Calculated properties

[HSE06] hexagonal GaNO2Zn2 in #186: computed direct band gap = 2.46 eV, mass per unit volume = 5.82 g/cc
[HSE06] rhombohedral Al4As4SeZn in #160: computed direct band gap = 2.49 eV, computed Eg (with SOC) = 2.04 eV
[HSE06] GdCrO3 in Pnma: computed direct band gap = 4.48 eV, computed Eg (with SOC) = 4.39 eV; vs experiment: optical gap 3.21 eV (from a Tauc plot for a direct gap, at an unstated temperature, by diffuse reflectance, on a powder)
[HSE06+D3] Cd2SbBr in I-42d: computed direct band gap = 1.34 eV, computed Eg (with SOC) = 1.18 eV, mass per unit volume = 5.33 g/cc, signed distance to the hull of all other phases (positive above) = 116 meV/atom
[HSE06] orthorhombic sodium calcium tantalum oxide Na3Ca2TaO6 in #70: computed direct band gap = 6.01 eV, mass per unit volume = 4.62 g/cc, signed distance to the hull of all other phases (positive above) = -20 meV/atom
[HSE06] PNF2 in Cmc21: computed direct band gap = 7.68 eV
[HSE06] pyrochlore Hg2Nb2O7: computed direct band gap = 2.63 eV, computed Eg (with SOC) = 1.97 eV; vs experiment: band gap 1.8 eV (n-type electrode)
[r2SCANh] monoclinic calcium zinc tantalum oxide CaZn7Ta8O28 in #5: computed direct band gap = 4.92 eV, computed Eg (with SOC) = 4.91 eV, mass per unit volume = 6.81 g/cc, signed distance to the hull of all other phases (positive above) = 104 meV/atom
[HSE06] tetragonal barium thulium oxide Ba3Tm2O6 in #139 (remark: 4f levels left out): computed direct band gap = 3.90 eV, computed Eg (with SOC) = 3.91 eV
[HSEsol] monoclinic hafnium vanadium oxide HfVO4 in #13: computed direct band gap = 2.77 eV, mass per unit volume = 8.13 g/cc, signed distance to the hull of all other phases (positive above) = -2 meV/atom
[HSE06] trigonal Cu2GeS4Sr in #152: computed direct band gap = 2.51 eV, computed Eg (with SOC) = 2.48 eV, mass per unit volume = 4.11 g/cc, signed distance to the hull of all other phases (positive above) = -34 meV/atom; vs experiment: Cu2GeS4Sr (trigonal): band gap 2.8 eV, density 4.12 g/cm³ (calculated from X-ray cell)
[HSE06] orthorhombic barium germanate: computed direct band gap = 5.55 eV, computed Eg (with SOC) = 5.48 eV
[HSE06] tetragonal strontium calcium titanium oxide Sr2CaTi3O9 in #123: computed direct band gap = 3.79 eV
[HSE06] Ba2InOsO6 in Fm-3m: computed direct band gap = 2.63 eV
[r2SCAN] orthorhombic calcium aluminum arsenide Ca3AlAs3 in #62: computed direct band gap = 1.08 eV
[HSE06] monoclinic Ca2P2Se6 in #14: computed direct band gap = 3.19 eV
[HSE06] Ba(SeCN)2 in C2/c: computed direct band gap = 4.65 eV, computed Eg (with SOC) = 4.55 eV, mass per unit volume = 3.41 g/cc, signed distance to the hull of all other phases (positive above) = 302 meV/atom
[HSE06] famatinite-type In0.75Ga0.25As in #121: computed direct band gap = 0.61 eV; vs experiment: In0.75Ga0.25As (alloy, F-43m): band gap 0.57 eV (13 K, photoluminescence)
[HSE06] tetragonal ordered Hg0.25Cd0.75Te in #115: computed direct band gap = 1.11 eV; vs experiment: Hg0.25Cd0.75Te (alloy, F-43m): optical gap 1.03 eV (film, electrodeposited, annealed at 300 C, optical absorption)
[HSE06] cubic ordered Ge0.125Si0.875 in #215: computed direct band gap = 0.94 eV, computed Eg (with SOC) = 0.91 eV
[HSE06] orthorhombic BiPS4 (bismuth thiophosphate) in #73: computed direct band gap = 2.29 eV, computed Eg (with SOC) = 1.87 eV
[HSE06] orthorhombic AgAsS in #62: computed direct band gap = 0.76 eV
[r2SCANh] trigonal CHf2N4 in #164: computed direct band gap = 3.78 eV, computed Eg (with SOC) = 3.46 eV, mass per unit volume = 8.23 g/cc, signed distance to the hull of all other phases (positive above) = -38 meV/atom
[HSE06] paraelectric barium aluminate: computed direct band gap = 5.77 eV, computed Eg (with SOC) = 5.61 eV; vs experiment: BaAl2O4 (P63): optical gap 6.5 eV (roughly, at 10 K, by ultraviolet excitation spectroscopy, on a powder), band gap 5.8 eV (approximate)